Computed values

With r2SCAN+D3(BJ), we obtain for a two-dimensional structure of Bi2O2ClBr [P4mm, #99] (1 ML) (remark: doubtful) a hole mass (harmonic mean over directions) of 1.085 m_e.
Calculations on hafnium tungsten ruthenium oxide (HfW2RuO8) [Cmm2, #35] with r2SCAN meta-GGA yield a lattice constant a of 6.870 Å, a lattice constant b of 6.892 Å and a lattice constant c of 5.785 Å.
Calculations on Ba3Ti2O6 [I4/mmm] with r2SCAN meta-GGA yield a volume of 15.7 Å³ per atom.
With r2SCAN meta-GGA, we obtain for the point defect Zr_Lu in intermetallic LuCuIn [P31m, #157] (1 out of 9) a density of states within about 0.4 eV of the Fermi level of 0.361 states/eV per atom.
Calculations on the point defect V_W^0 (next to 4 Nb and 4 W) in intermetallic NbW3 [Fm-3m, #225] (32-atom cell, W-rich growth conditions) with MS1 (remark: doubtful: it includes the strain energy of another functional's geometry) yield a formation energy of 3.89 eV.
Calculations on a neutral Ag vacancy (14-fold site) in Mg4Au2Ag3 [P-3m1] (36-atom cell) with DFT (PBEsol) yield a density of states within about 0.4 eV of the Fermi level of 0.280 states/eV per atom.
With HSE06 hybrid DFT, we obtain for Pt18Ge11As [Amm2, #38] a density of states within about 0.4 eV of the Fermi level of 0.305 states/eV per atom.
Calculations on the point defect I_Br (1-fold site) in rubidium hexabromotellurate(IV) (Rb2TeBr6) [I4/m, #87] (1 out of 24) with r2SCAN0 yield a calculated widest gap near the Fermi level of 3.476 eV and a calculated gap between filled and empty levels of 3.476 eV. Experiment gives undoped Rb2TeBr6 (Fm-3m) a band gap of 2.19 eV (experimental optical value tabulated in a review).
Calculations on the point defect Hf_Ru in CsCl-type ruthenium monosilicide (1 out of 16) with DFT-LDA yield a density of states within about 0.4 eV of the Fermi level of 0.345 states/eV per atom.
Calculations on intermetallic Rh8In [I4/mmm, #139] with HSE06 hybrid DFT yield a density of states within about 0.2 eV of the Fermi level of 0.849 states/eV per atom.
With r2SCAN meta-GGA, we obtain for the point defect V_Ir^0 in intermetallic IrSn4 [C2/m, #12] (30-atom host supercell) a mean outward shift of the defect site's first shell of neighbours of -0.051 Å and a largest shift of a host atom of 0.111 Å.
With HSE06 hybrid DFT, we obtain for a (10-10)-oriented MgZn2-type EuMg2 surface (film 16.2 angstroms in thickness) a work function of 2.89 eV.
Calculations on the point defect V_Mg^0 (site 1 of 4) in cadmium magnesium zinc oxide (CdMg4ZnO6) [Cm, #8] (36-atom host supercell) with DFT (PBEsol) yield a calculated widest gap near the Fermi level of 1.847 eV and a calculated gap between filled and empty levels of 0.000 eV.
With WC, we obtain for the (100) surface of strontium antimonide (Sr2Sb) [I4/mmm, #139] (film 7.4 angstroms in thickness) (remark: doubtful: it includes the strain energy of another functional's geometry) a surface energy of 0.69 J/m².
Calculations on calcium yttrium silicide (CaY3Si8) [P-4m2, #115] with r2SCAN meta-GGA yield a density of states within about 0.4 eV of the Fermi level of 0.327 states/eV per atom.
Calculations on the (100) surface of hafnium cobalt germanide (HfCoGe) [Pnma, #62] (film 16.0 angstroms in thickness) with DFT (PBEsol) yield a surface energy of 2.42 J/m².